Simulation summary

CdGe2O5 (space group C2/c) | GGA-PBEsol | formation energy: -1.58 eV per atom
tetragonal WMo<sub>2</sub>Al intermetallic (space group P4<sub>2</sub>/mmc) | r2SCAN-L | volume: 15.3 Å³ per atom
CrB-type NbB (space group Cmcm), +1.6% biaxial strain in the (001) plane | HSE | theoretical band gap: 0.00 eV; vs lab value: unstrained NbB (Cmcm): band gap = 0 eV (a metal, no gap)
orthorhombic Ta<sub>6</sub>Cd<sub>3</sub>Ag intermetallic (space group Amm2) | optPBE-vdW | density of states within about 0.4 eV of the Fermi level: 0.590 states/eV per atom